intermetallic Ag3Cu3Sn2 [Pmm2, orthorhombic] (-1% biaxial strain in the (001) plane) was studied in r2SCAN, where its longest Sn–neighbour distance in the first coordination sphere equals 3.031 Å and its out-of-plane strain ε_⊥ for the (001) orientation equals 1.415 %.

Within SevenNet-0 (machine-learned potential), Co3NiSi4 [R3] (+1.5% uniaxial strain along [1-100]) is found to have an atomic volume of 11 Å³ per atom.

the molybdenum vanadium selenide MoV3Se8 [C2/m, monoclinic] (-0.8% biaxial strain in the (001) plane) was studied in PET-OMat-S (machine-learned potential), where its elastic strain energy equals 1.133 meV atom⁻¹ and its mean in-plane stress σ_∥ (positive = tensile) equals -1.204 GPa.

A sheet of SnNb2Te6 was studied in PBEsol (remark: doubtful), where its density of states N(E) averaged over approximately E_F ± 0.2 eV equals 0.495 states/eV per atom.

Within GLLB-SC, spinel Si3N4 (remark: doubtful) is found to have a directionally averaged hole effective mass (harmonic mean) of 0.903 m0.

Within AM05, InAl2AsSb2 [P3m1, trigonal] is found to have an enthalpy of formation of -0.1 eV atom⁻¹.

ordered Mg0.5Cd0.5S [R3m, rhombohedral] (+1.5% biaxial strain in the (10-10) plane) was studied in PBEsol (remark: without LO-TO splitting), where its maximum zone-center phonon frequency (no LO-TO splitting) equals 325 1/cm.

Within PBEsol, 1T-Li2MnO2 (+1.5% uniaxial strain along [0001], other dimensions held) is found to have a total magnetic moment per atom of 1.0 μ_B/atom.

the tantalum oxide Ta2O5 [C2/m, monoclinic] (-1% biaxial strain in the (001) plane) was studied in optB88-vdW, where its atomic volume equals 13 Å³ per atom. Measurements on unstrained Ta2O5 (Pmmm) find a volume of 12.73 Å³/atom (diffraction).

NiFe [R-3m] (-2% uniaxial strain along [11-20]) was studied in MACE-MPA-0 (machine-learned potential), where its atomic volume equals 11 Å³ per atom. In experiments on unstrained NiFe (P4/mmm), the volume is 11.49 Å³/atom (diffraction).

Within HSE06+D3(BJ)-ATM, TiSiO4 [C2, monoclinic] (-1% biaxial strain in the (001) plane) is found to have a calculated energy gap of 5.7 eV.

Within PBE, paratellurite (TeO2) (+0.8% biaxial strain in the (001) plane) is found to have an atomic volume of 16 Å³ per atom. In the lab, unstrained TeO2 (P41212) shows a volume of 14.66 Å³/atom (diffraction).